## BaCa2F6 (Immm), on the lattice of BaPb2F6
HSE06 results
computed lowest direct bandgap: 8.210 eV

## NaSbSe₂ (No. 166)
r2SCAN50 results
computed lowest direct bandgap: 3.241 eV
measured: NaSbSe2 (Fm-3m): band gap 1.3 eV (298 K, approximate)

## Al2BP3 (I-4m2)
HSE06 results
computed lowest direct bandgap: 1.902 eV

## BN (boron nitride) (No. 216), -0.5% uniaxial strain along [111]
PBEsol+D3(BJ) results
computed lowest direct bandgap: 8.693 eV
measured: BN (hexagonal layered, P63/mmc): smallest direct gap 6.36 eV (film, 300 K, photocurrent excitation spectroscopy)

## CsLi₂N (No. 1)
HSE06 results
computed lowest direct bandgap: 1.640 eV

## hexagonal sodium phosphide
HSE06 results
computed lowest direct bandgap: 1.137 eV

## Li2CdI4 (P-42m), +1.2% biaxial strain in the (001) plane
r2SCAN results
computed lowest direct bandgap: 3.097 eV

## PtS2 (R-3m), -3.6% biaxial strain in the (0001) plane, other dimensions held
evGW0@r2SCAN results
computed lowest direct bandgap: 1.569 eV

## Mo₂S₂SeTe (No. 8), +1% biaxial strain in the (100) plane
HSE06+D3(BJ) results
computed lowest direct bandgap: 1.740 eV
E_strain: 3.023 meV per atom
mean biaxial stress (tension positive): 2.559 GPa

## Ba₂LaO₃F (No. 129)
HSE06 results
computed lowest direct bandgap: 3.923 eV
hole effective mass mh* harmonically averaged over directions: 1.108 m₀

## Cs₂NiF₆ (cesium hexafluoronickelate(IV)) (No. 225)
LDA+SOC results
computed lowest direct bandgap: 1.696 eV

## ZrTiO₄ (zirconium titanate) (No. 5), -1.5% biaxial strain in the (001) plane
evGW0@PBEsol results
computed lowest direct bandgap: 5.184 eV
measured: unstrained ZrTiO4 (alloy, Pbcn): band gap 3.65 eV (diffuse reflectance at room temperature)

## Cu₂B₂S₃Se (No. 5)
HSE06 results
computed lowest direct bandgap: 2.595 eV

## InBiS3 (C2/m)
sX-LDA results
computed lowest direct bandgap: 1.785 eV
measured: InBiS3 (Pnma): band gap 1.3 eV (film, 500 nm, optical absorption)

## alpha-Ga2O3 (R-3c), -3.6% biaxial strain in the (10-10) plane
HLE16 results
computed lowest direct bandgap: 4.012 eV
measured: unstrained Ga2O3 (α (corundum), R-3c): smallest direct gap 5.3 eV

## rhombohedral lanthanum gallate (No. 167), -3% uniaxial strain along [0001], other dimensions held
DD-RSH-CAM results
computed lowest direct bandgap: 6.866 eV
measured: unstrained LaGaO3 (orthorhombic perovskite, Pnma): band gap 4.4 eV